Task: estimate the r2SCANh result for Ra2SrTeF4 in P4/mmm.
Answer: net spin moment 0.00 μ_B/atom

Task: estimate the r²SCAN result for Ta2VRe in #123.
Answer: maximum local magnetic moment 0.98 μB, magnetic polarization J 0.00 T, magnitude of the spin polarisation of the Fermi-level density of states 0.0 % and E(lowest non-FM order) − E(FM) -19 meV per magnetic atom

Q: What does DD-r2SCANH with spin-orbit coupling give for BaHg2F6 in #139?
A: The calculated VBM–CBM gap is 5.52 eV.

Q: What does r²SCAN give for K2CuF4 in #64?
A: The formation enthalpy is -2.56 eV/atom.

Q: What does r2SCAN+U give for Cr2O3(AsO4) in #4?
A: The calculated min. direct gap is 1.28 eV.

Q: What does PBE0 give for NaCuTe in #129?
A: The E_g (PBE0) is 2.36 eV.

Task: estimate the r2SCAN+rVV10 result for SrMn4As2Te2 in #139.
Answer: ρ 5.39 g/cm3, E_hull (compound itself excluded from the hull) 54 meV per atom and cohesive energy (E_coh) 3.74 eV/atom

Task: estimate the GGA-PBE result for NiTi3S6 in #148.
Answer: calculated VBM–CBM gap 0.00 eV
In the lab, Ni0.3333TiS2 (alloy) shows a band gap of 0 eV (a metal, no gap).

Q: What does GGA-PBE give for HfGa4 in #123?
A: The ρ is 8.45 g/cm3, the E_hull (compound itself excluded from the hull) is 23 meV per atom, the cohesive energy (E_coh) is 3.66 eV/atom and the N(E_F) is 0.36 per eV per atom.

Task: estimate the r²SCAN result for Mn5Ni3As4 in #6.
Answer: maximum local magnetic moment 3.96 μB, magnetic polarization J 0.89 T, magnitude of the spin polarisation of the Fermi-level density of states 83 % and E(lowest non-FM order) − E(FM) -107 meV per magnetic atom

Task: estimate the r2SCAN+D4 result for Hg3AsS4Br in P63mc.
Answer: ρ 6.45 g/cm3 and E_hull (compound itself excluded from the hull) 7 meV per atom

Task: estimate the r²SCAN result for Th7Ni3 in #186.
Answer: net spin moment 0.00 μ_B/atom

Task: estimate the r²SCAN result for ScAgSn in #46.
Answer: ρ 7.07 g/cm3, E_hull (compound itself excluded from the hull) 9 meV per atom, cohesive energy (E_coh) 3.88 eV/atom and N(E_F) 0.19 per eV per atom

Q: What does r²SCAN give for CsCu2Se2 in #87?
A: The ρ is 5.34 g/cm3, the E_hull (compound itself excluded from the hull) is 83 meV per atom, the cohesive energy (E_coh) is 3.28 eV/atom and the N(E_F) is 0.61 per eV per atom.

Q: What does r²SCAN give for hexagonal GdCl3?
A: The ρ is 4.46 g/cm3 and the cohesive energy (E_coh) is 4.58 eV/atom.
In the lab, it shows a density of 4.52 g/cm³ (hexagonal, 273 K).

Q: What does r2SCAN+rVV10 give for AgTcCl6 in #7?
A: The net spin moment is 0.25 μ_B/atom.

Q: What does r²SCAN give for KTiF5 in #46?
A: The net spin moment is 0.00 μ_B/atom.

Task: estimate the r2SCAN+rVV10 result for FeCl2 in #14.
Answer: volume per atom 21.1 Å^3/atom
Experimentally, FeCl2 (R-3m) has a volume of 21.91 Å³/atom (diffraction).

Q: What does GGA-PBE give for SrWO4 in #63?
A: The net spin moment is 0.00 μ_B/atom.

Task: estimate the GGA-PBEsol result for HoHg2 in #191.
Answer: formation enthalpy -0.52 eV/atom

Task: estimate the GGA-PBE result for BaPt2Be2 in #139.
Answer: formation enthalpy -0.60 eV/atom

Task: estimate the r²SCAN result for U5Si3O in #193.
Answer: maximum local magnetic moment 2.06 μB, magnetic polarization J 0.15 T and magnitude of the spin polarisation of the Fermi-level density of states 22 %

Task: estimate the GGA-PBE result for MgTiNi2Sb2 in #160.
Answer: volume per atom 18.1 Å^3/atom

Task: estimate the r2SCAN+U result for Ba2Fe6O11 in #146.
Answer: ρ 4.80 g/cm3 and E_hull (compound itself excluded from the hull) 8 meV per atom